Within PBEsol+SOC, FeBa2O2F2 (space group I4/mmm, #139) is found to have a magnetic moment per atom of 0.50 μB per atom. Within AM05, HgMn2SeTe2 (space group Cm, #8) (remark: not the ground state) is found to have a magnetic moment per atom of 1.67 μB per atom. Within DFT (r2SCAN), RbCrS2 (space group R3m) is found to have a magnetic moment per atom of 0.75 μB per atom. VSe (space group P63/mmc) (+1% uniaxial strain along [0001]) was studied in WC (remark: not the ground state), where its magnetic moment per atom equals 1.32 μB per atom. In experiments on unstrained NiPt (disordered, Fm-3m), the saturation moment per atom is 0.25 μB (disordered, vibrating sample magnetometer). NiPt (space group R-3m, #166) (-1% biaxial strain in the (11-20) plane) was studied in optB86b-vdW, where its magnetic moment per atom equals 0.47 μB per atom. Au2Ni4MnMgN2 (space group I4/mmm, #139) (-3% biaxial strain in the (100) plane) was studied in DFT-PBEsol (remark: not the ground state), where its magnetic moment per atom equals 0.35 μB per atom. In the lab, GaFe2Cr (Fm-3m) shows a saturation moment per atom of 0.65 μB (L2_1). L21 GaFe2Cr was studied in DFT-PBEsol, where its magnetic moment per atom equals 0.25 μB per atom. Y2EuO4I (space group P4/mmm, #123) (on the lattice of EuSb2O4I) was studied in DFT-PBEsol, where its magnetic moment per atom equals 0.75 μB per atom. In experiments on unstrained Cu2MnSnS4 (I-42m), the saturation moment per atom is 0.5875 μB (in a saturating field, 1.4 K, vibrating-sample magnetometry). Within DFT (r2SCAN), stannite Cu2MnSnS4 (space group I-42m) (+1.5% biaxial strain in the (110) plane, other dimensions held) is found to have a magnetic moment per atom of 0.62 μB per atom. Experiment gives unstrained MnSi (P213) a saturation moment per atom of 0.2 μB (below Curie temperature). FeSi-type MnSi (+2.25% biaxial strain in the (001) plane, other dimensions held) was studied in v2-sregTM, where its magnetic moment per atom equals 0.94 μB per atom. Within DFT-PBEsol, MnTe (space group Cmc2_1, #36) (+1.6% uniaxial strain along [100]) is found to have a magnetic moment per atom of 0.00 μB per atom. Within mBEEF, α-VSr2O4 (+2.4% biaxial strain in the (100) plane, other dimensions held) is found to have a magnetic moment per atom of 0.14 μB per atom. Mn2CrSn (space group F-43m) was studied in BLYP, where its magnetic moment per atom equals 2.37 μB per atom. Within r2SCAN+rVV10, Sn3Co6Zr2Hf (space group Immm, #71) is found to have a magnetic moment per atom of 0.50 μB per atom. Al3Fe2Mn (space group P4/mmm, #123) (at 4 GPa) was studied in DFT (r2SCAN), where its magnetic moment per atom equals 0.58 μB per atom. Within DFT-PBEsol, Ir6FeNb (space group P-6m2, #187) (remark: not the ground state) is found to have a magnetic moment per atom of 0.33 μB per atom. Sn3VSe8 (space group P2/m, #10) was studied in DFT (r2SCAN), where its magnetic moment per atom equals 0.09 μB per atom. Within DFT-PBEsol, NiFePt2Ca4N2 (space group I4/mmm, #139) (+1.6% biaxial strain in the (001) plane) is found to have a magnetic moment per atom of 0.12 μB per atom. Within hybrid DFT (HSE06), FeGaPb (space group F-43m) (remark: not the ground state) is found to have a magnetic moment per atom of 0.89 μB per atom. Within DFT (LDA), Co3Ir5 (space group P4/mmm, #123) is found to have a magnetic moment per atom of 0.36 μB per atom. Within DFT-PBEsol, TaPd2Ni (space group P4/mmm) (-3.6% biaxial strain in the (001) plane) is found to have a magnetic moment per atom of 0.06 μB per atom. Within r2SCAN+rVV10, NiCuBa2O4 (space group C2/m, #12) (-2% biaxial strain in the (001) plane) is found to have a magnetic moment per atom of 0.12 μB per atom. Within DFT-PBEsol, ZnFe6Ge (space group P4/mmm, #123) is found to have a magnetic moment per atom of 1.72 μB per atom. WHfV2S8 (space group Pmm2, #25) (on the lattice of V2TiWS8) was studied in DFT-PBEsol, where its magnetic moment per atom equals 0.11 μB per atom.